Calculated properties

Cd2HgSeTe2(11-20) surface (P3m1, no. 156), 9.0-Å-thick slab; GGA-PBEsol; E_vac − E_CBM 4.18 eV
Mg2SnSiN4(100) surface (I-4, no. 82), 4.7-Å-thick slab; WC; E_vac − E_CBM 3.58 eV
wurtzite GaP(11-20) surface (P63mc, no. 186), 5.7-Å-thick slab; RPBE+D3; E_vac − E_CBM 4.35 eV [measured: GaP (F-43m): electron affinity 3.8 eV]
HfMoO5(010) surface (Cm, no. 8), 9.6-Å-thick slab; HSE06@PBE; E_vac − E_CBM 4.84 eV
ScInO3 (R-3), (0001) surface, 19.2 Å film; DFT-LDA; E_vac − E_CBM 3.55 eV
GaTe (R3m, no. 160), nanosheet, layer count 4; PBE+D3(BJ) (remark: doubtful); E_vac − E_CBM 4.20 eV
Cd2P3I(001) surface (C2/c, no. 15), 11.1-Å-thick slab; PBE+D3(BJ); E_vac − E_CBM 4.85 eV
wurtzite AlSb (P63mc), (11-20) surface, 10.9 Å film; RPBE; E_vac − E_CBM 3.75 eV [measured: AlSb (cubic, F-43m): electron affinity 3.6 eV]
rock-salt NaBr(110) surface, 8.4-Å-thick slab; GGA-PBE; E_vac − E_CBM 2.31 eV [measured: NaBr (Fm-3m): electron affinity 0.4 eV (experimental parameter quoted from the review by Poole et al.)]
Cu2O (Pn-3m), (111) surface, 7.3 Å film; GGA-PBEsol; E_vac − E_CBM 4.26 eV [measured: Cu2O (cuprite, Pn-3m): electron affinity 3.1 eV (300 K, approximate value)]
WMoSO3, sheet; PBEsol+U (remark: doubtful); E_vac − E_CBM 4.09 eV
α-quartz BeF2(0001) surface, 5.2-Å-thick slab; HSE06@PBE; E_vac − E_CBM 1.91 eV
GaAlP2(010) surface (Pmc21, no. 26), 20.2-Å-thick slab; r²SCAN; E_vac − E_CBM 4.05 eV
cubic RbBH4(001) surface (F-43m, no. 216), 13.9-Å-thick slab; r²SCAN; E_vac − E_CBM 0.48 eV
galena (PbS), (001) face, 14.9-Å-thick slab; revTPSS; E_vac − E_CBM 3.45 eV [measured: PbS (Fm-3m): electron affinity 4.6 eV (300 K)]
CdZn4S4Se(11-20) surface (R3m, no. 160), 3.9-Å-thick slab; GGA-PBEsol; E_vac − E_CBM 3.50 eV
Ga2SeS (P63mc, no. 186), nanosheet, layer count 4; PBE+D3(BJ) (remark: doubtful); E_vac − E_CBM 4.77 eV
Al4P2AsSb(11-20) surface (R3m, no. 160), 8.0-Å-thick slab; GGA-PBEsol; E_vac − E_CBM 4.37 eV
Al3P2As(11-20) surface (P3m1, no. 156), 7.8-Å-thick slab; PBE+D3(BJ); E_vac − E_CBM 4.31 eV
MoSSe, sheet; HSE06@PBE (remark: doubtful); E_vac − E_CBM 3.90 eV
beta-Si3N4(0001) surface, 4.4-Å-thick slab; AM05; E_vac − E_CBM 4.55 eV [measured: Si3N4 (amorphous): electron affinity 2 eV]
Mo3SeS5 (Cm), sheet, 1 layer; SCAN (remark: doubtful); E_vac − E_CBM 4.05 eV
Cd2SnO4, (010)-cut slab, t ≈ 10 Å, outermost Cd atoms replaced with Ge; SCAN; E_vac − E_CBM 4.48 eV
HgZnS2(11-20) surface (P3m1, no. 156), 3.9-Å-thick slab; GGA-PBE; E_vac − E_CBM 3.75 eV
wurtzite AlP (P63mc), (10-10) surface, 10.0 Å film; HSE; E_vac − E_CBM 3.61 eV
Al5PAs4(11-20) surface (R3m, no. 160), 8.0-Å-thick slab; MS2; E_vac − E_CBM 4.22 eV
LiInTe2(11-20) surface (P3m1, no. 156), 9.2-Å-thick slab; PBE+D3(BJ); E_vac − E_CBM 4.26 eV
InAlN2(010) surface (Pmc21, no. 26), 17.3-Å-thick slab; RPBE; E_vac − E_CBM 3.91 eV
Pb4SnSe5(110) surface (I4/mmm, no. 139), 12.1-Å-thick slab; GGA-PBEsol; E_vac − E_CBM 3.67 eV
MgZnSe2(11-20) surface (P3m1, no. 156), 6.1-Å-thick slab; AM05; E_vac − E_CBM 3.29 eV
SiO2, (110)-cut slab, around 12 Å in thickness; GGA-PBEsol; E_vac − E_CBM 4.11 eV
wurtzite CdSe(10-10) surface (P63mc, no. 186), 7.5-Å-thick slab; PBE+D4; E_vac − E_CBM 4.27 eV [measured: CdSe (wurtzite, P63mc): electron affinity 4.95 eV (300 K)]